Simulation summary

Crystal  Space group  System  Method  Result  expt.
Y2CoIn8  P4/mmm  -  r2SCAN  net magnetization 0.00 μB/atom  -
K2Ga2Te3  C2/m  -  HSE06  calculated VBM–CBM gap 1.80 eV  -
NbNCl  Pmmn  -  r²SCAN+rVV10, harmonic  r2SCAN-calculated lowest optical vibrational frequency at Γ (minus sign for imaginary modes) 132 cm-1; maximum Γ-point phonon frequency ω_max (r²SCAN, no non-analytic term correction) 593 cm-1; lowest r2SCAN vibrational frequency among modes that double the unit cell (negative for an imaginary mode) -135 cm-1; phonon ω_min (r2SCAN, negative if imaginary, else 0) -135 cm-1; maximum phonon wavenumber at the r2SCAN level 630 cm-1  -
Sr2TiO4 (strontium orthotitanate)  Pnma  (112) facet  r2SCAN  specific surface energy 0.95 J m-2  -
InO(OH) (indium oxyhydroxide)  Pmn2_1  -  r²SCAN+rVV10  enthalpy of formation -1.63 eV per atom  -
Mn3Fe3Ta2O12  P1  -  r2SCAN  enthalpy of formation -2.24 eV per atom  -
SrCaPd  F-43m  -  r2SCAN  enthalpy of formation -0.43 eV per atom  -
SbOF (antimony(III) oxyfluoride)  Pca2_1  -  an optimally tuned hybrid (PBE-based)  tuned short-range Fock exchange fraction α 23.1 %; WF spread Ω for the orbital used to tune the hybrid 1.06 Å²  -
Al2TeS2  Cmc21  -  HSEsol  calculated VBM–CBM gap 3.07 eV  -
ScRh2Al  Fm-3m  compare: mixture  BEEF-vdW  BEEF-vdW formation energy -1.097 eV per atom; BEEF-vdW ensemble standard deviation of the formation energy 0.084 eV per atom; ensemble uncertainty of the reaction energy for formation from the competing phases 7 meV/atom; ensemble fraction with E < E(competing-phase mixture) 100 %  -
Cr2AlB2 MAB phase  -  -  PBE  net magnetization 0.00 μB/atom  -
K3Zn2F7  I4/mmm  -  r²SCAN+rVV10, Reuss's bound at 300 K  r2SCAN Reuss-averaged bulk modulus at 300 K 60.4 GPa  -
ScNiAl2  Pnma  -  PBE  enthalpy of formation -0.61 eV per atom  -
Hf5Zr4C  P6_3/mmc  -  r2SCAN  enthalpy of formation -0.16 eV per atom  -
Lu6Co2Ga  Immm  -  r2SCAN  enthalpy of formation -0.26 eV per atom  -
Ca2Rh2As  Fdd2  -  r2SCAN  volume 20.8 Å^3/atom  -
FeAs2  Pnnm  -  HSE06  calculated VBM–CBM gap 1.31 eV  band gap 0.2 eV (marcasite, single crystal, electrical resistivity)
Y2Mn7O10  Pm  -  HSE06  electronic band gap at the HSE06 level 2.06 eV  -
NaVCl3  Pnma  -  r²SCAN+rVV10  largest atom-resolved magnetic moment 2.46 μB; μ_0M_s 0.00 T; energy change from FM to the most stable non-FM ordering -1.8 meV per magnetic atom  -
Cs2TiGa2As4  P4_2/mcm  -  r²SCAN+rVV10  density 4.91 g cm⁻³; energy above the lowest-energy combination of other phases 7 meV/atom; E_coh per atom 3.45 eV per atom  -
double perovskite Ca2CoWO6  -  -  PBE  volume 11.8 Å^3/atom  volume 11.67 Å³/atom (diffraction)
MgFeCrO4  Imma  -  PBE  volume 10.5 Å^3/atom  -
MoMn2B2C  Cmmm  -  PBE  largest atom-resolved magnetic moment 1.25 μB; μ_0M_s 0.00 T; Fermi-level spin polarization magnitude 0.0 %; energy change from FM to the most stable non-FM ordering -17 meV per magnetic atom  -
MgV3O6  P-1  -  r²SCAN+D3  density 4.63 g cm⁻³; total density of states (TDOS) at EF 0.09 per eV per atom  -
FeRe2O8 (iron(II) perrhenate)  Pmn2_1  -  r²SCAN+U  enthalpy of formation -1.83 eV per atom  -
PtBTe3  R-3  -  r²SCAN+rVV10  calculated smallest direct band-gap energy Eg,dir 0.77 eV  -
CuRhCl4  Imma  -  r2SCAN  volume 21.5 Å^3/atom  -
MgAl2Se4  P-3m1  -  r²SCAN+rVV10  volume 23.9 Å^3/atom  -
BaBeC3  P4/nmm  -  r²SCAN+rVV10  volume 19.6 Å^3/atom  -
NaBe2F5  C2  -  r²SCAN+rVV10  volume 11.8 Å^3/atom  -
Ba3La2Ge3  P6_3/mcm  -  r2SCAN  net magnetization 0.00 μB/atom  -
Mo2CH  R-3m  -  r2SCAN  density 8.99 g cm⁻³; energy above the lowest-energy combination of other phases 38 meV/atom; E_coh per atom 5.42 eV per atom; total density of states (TDOS) at EF 0.44 per eV per atom  -